DFT results

DFT-LDA gives CCrFe2Sn [P4/mmm, #123] (uniaxial strain ε = +1.5% along [001]) a total magnetic moment per atom of 0.81 μB/atom.

PET-MAD-S 1.6+D3(BJ) (machine-learned potential) predicts that InAlGa2TeSe3 [Cm] (-0.8% biaxial strain in the (100) plane) has a wavenumber of the lowest-lying optical phonon at the Brillouin zone centre (negative if imaginary) of 48.89 cm^-1.

GGA-PBEsol predicts that CrTi5 [P-1, #2] has a wavenumber of the lowest-lying optical phonon at the Brillouin zone centre (negative if imaginary) of 91.23 cm^-1.

r²SCAN gives BaCuO2 [P4/mmm] a volume of 15.1 Å3/atom.

MACE-MPA-0 (machine-learned potential) gives GeTaTi [P-62m, #189] a volume of 16.1 Å3/atom.

MACE-MPA-0 (machine-learned potential) gives LaSi2Y [Pmc2_1, #26] (remark: without LO-TO splitting) a highest Γ-point phonon frequency of 270 cm^-1.

PET-OMat-S (machine-learned potential) predicts that Ag3Al2Cu [P3m1, #156] has an elastic constant C44 of 21.45 GPa, a VRH Poisson's ratio of 0.364, a longitudinal wave speed c_L in a polycrystal of 4.160 km s⁻¹, a S-wave velocity of the polycrystalline material of 1.921 km s⁻¹ and a Debye temperature from elastic constants of 253.7 K.

EAM (force field) predicts that AgAuPd2 [P2/m, #10] has a volume of 15.7 Å3/atom.

SevenNet-0 (machine-learned potential) gives SrRh3Zn2 [P6/mmm] a bulk modulus of 115 GPa.

In the lab, Sn (alpha-Sn, diamond structure, Fd-3m) shows a highest zone-centre phonon of 197 cm⁻¹ (film, Raman spectroscopy). PBEsol+D3(BJ) gives alpha-Sn [Fd-3m, #227] (remark: without LO-TO splitting) a highest Γ-point phonon frequency of 192 cm^-1.

r²SCAN gives Ag3In [Pmmm, #47] an electron-phonon coupling constant λ of 0.351 and an electron MFP at 300 K of 17.23 nm.

GGA-PBEsol predicts that SSe2Sn5Te2 [R3m, #160] (constrained to the Pb5SSe2Te2 lattice) has a theoretical lowest direct bandgap of 0.207 eV.

r²SCAN+D3(BJ) gives MoO5Si [C2/c, #15] a volume of 12.2 Å3/atom.

TASK predicts that Sn2Te5 [C2/m, #12] has a theoretical lowest direct bandgap of 1.008 eV.

GGA-PBEsol predicts that CuO8ScW2 [C2/c, #15] has a maximum phonon frequency at Γ (simulation cell) of 853.1 cm^-1.

GGA-PBEsol gives ZrNbW2N4 [Pmm2] (remark: without LO-TO splitting) a highest Γ-point phonon frequency of 652 cm^-1.

B1WC predicts that Br4FrK3 [Cmmm, #65] has a volume of 39.3 Å3/atom.

GGA-PBEsol gives Y6CoO12 [R-3] a wavenumber of the lowest-lying optical phonon at the Brillouin zone centre (negative if imaginary) of 102.8 cm^-1.

HSEsol predicts that CsLiMnTe2 [I-4m2, #119] (biaxial ε_∥ = -0.8%, (001) plane) (remark: not the ground state) has a wavenumber of the lowest-lying optical phonon at the Brillouin zone centre (negative if imaginary) of 51.87 cm^-1.

As measured, LiZnAs (F-43m) has a band gap of 1.51 eV. WC predicts that LiZnAs [P63mc] has a theoretical lowest direct bandgap of 0.518 eV.

PET-OMat-S (machine-learned potential) gives Ta2Nb3W [R-3m] (remark: without LO-TO splitting) a highest Γ-point phonon frequency of 361 cm^-1.

GGA-PBEsol predicts that HfTiCN [P2/m] has a ΔE_f of -1.44 eV atom⁻¹.

HISS gives GaNbPd [Fmm2, #42] a volume of 15.3 Å3/atom.

SevenNet-l3i5 (machine-learned potential) gives Al3As2CuTe2 [P-4m2, #115] (constrained to the CuGa3As2Te2 lattice) a wavenumber of the lowest-lying optical phonon at the Brillouin zone centre (negative if imaginary) of 52.68 cm^-1.

GGA-PBEsol gives MnO4Pt [I4_1md, #109] a wavenumber of the lowest-lying optical phonon at the Brillouin zone centre (negative if imaginary) of -91.01 cm^-1.

r²SCAN gives Ga2C [P63/mmc] (on the lattice of Al2C) a mean NN distance of 2.100 Å and a mean bond length between the Ga site and its 3 nearest neighbours of 2.100 Å.

r²SCAN predicts that F2Rb [I4/mmm, #139] (remark: doubtful) has a mean bond length between the Rb site and its 2 nearest neighbours of 2.716 Å.

r²SCAN+SOC predicts that Ba4N2FI [R-3m] has a harmonic average of the effective mass of holes over crystal directions of 2.455 m_0.

r²SCAN+rVV10 predicts that AuBrI3Tl [Cc, #9] has an average nearest-neighbor distance for bromine atoms of 2.492 Å and an average nearest-neighbor distance for iodine atoms of 2.643 Å.

Experimentally, CoNaO2 (R-3m) has a thermal conductivity of 37 W/(m K) (in the basal plane, 300 K). GGA-PBEsol predicts that O3-CoNaO2 has a direction-averaged lattice contribution to the thermal conductivity at 300 K of 35.37 W m-1 K-1, a basal-plane (⊥ c) lattice thermal conductivity at T = 300 K of 46.73 W m-1 K-1 and a mean phonon thermal conductivity κ_ph at 300 K, excluding phonon-isotope scattering of 35.39 W m-1 K-1.

r²SCAN gives Se5SnZn4 [I-4, #82] (remark: without LO-TO splitting) a highest Γ-point phonon frequency of 210 cm^-1.

HSE06+D3 predicts that H2HfSe [R-3m, #166] (biaxial ε_∥ = -2%, (0001) plane) has a theoretical lowest direct bandgap of 1.555 eV, a strain-induced change in total energy of 8.971 meV/atom and an average in-plane stress (σ_xx + σ_yy)/2 (tensile > 0) of -5.740 GPa.